First-principles data

Measurements on N2 Sr1 Zn2 (P-3m1) find a band gap of 1.6 eV (powder). When N2 Sr1 Zn2 (P-3m1) is calculated with HSE, the calculated least direct gap is 1.65 eV, the calculated band gap with spin-orbit coupling is 1.65 eV, the density is 6.09 g/cm³ and the energy above competing phases is 14 meV/atom.

When K3 Mo2 O8 (C2/c) is calculated with r2SCAN+U, the calculated least direct gap is 1.73 eV.

We ran HSE on Be1 Li2 O2 (Pna2₁) and found that its calculated least direct gap is 7.84 eV.

When Cs1 N2 Ta1 (Fd-3m) is measured, the band gap is 2.2 eV (powder, diffuse reflectance). When Cs1 N2 Ta1 (I-42d) is calculated with HSE, the calculated least direct gap is 3.26 eV, the calculated band gap with spin-orbit coupling is 3.14 eV, the density is 6.66 g/cm³ and the energy above competing phases is -182 meV/atom.

When Bi8 Gd4 Li2 O19 (C2) is calculated with HSE, the calculated least direct gap is 3.24 eV.

In the lab, SnSe (Pnma) shows a smallest direct gap of 1.3 eV (bulk). In the lab, SnSe (cubic pi-SnS type, 64 atoms per cell, P213) shows a band gap of 1.28 eV (nanostructure, UV-vis-NIR absorption). When π-phase stannous selenide is calculated with HSE, the calculated least direct gap is 1.63 eV and the calculated band gap with spin-orbit coupling is 1.55 eV.

When Mo12 O49 Rb8 Zn8 (P1) is calculated with HSE, the calculated least direct gap is 4.79 eV and the calculated band gap with spin-orbit coupling is 4.79 eV.

When ordered TlIn₀.₅Al₀.₅P₂ (I-4) is calculated with HSE, the calculated least direct gap is 1.05 eV and the calculated band gap with spin-orbit coupling is 1.01 eV.

We ran HSE on Ge5 Na3 O14 Sb1 (P321) and found that its calculated least direct gap is 4.19 eV and its calculated band gap with spin-orbit coupling is 3.97 eV.

Experiment gives SiP (Cmc21) a band gap of 1.71 eV and a density of 2.4 g/cm³ (powder). We ran HSE on SiP (silicon monophosphide) (C2/m) and found that its calculated least direct gap is 2.30 eV, its density is 2.07 g/cm³ and its energy above competing phases is -66 meV/atom.

We ran HSE on As1 Cu3 S2 Se2 (C2) and found that its calculated least direct gap is 0.79 eV, its density is 5.06 g/cm³ and its energy above competing phases is 5 meV/atom.

When ZnBeS2 (Pmn21) is calculated with HSE, the calculated least direct gap is 3.90 eV.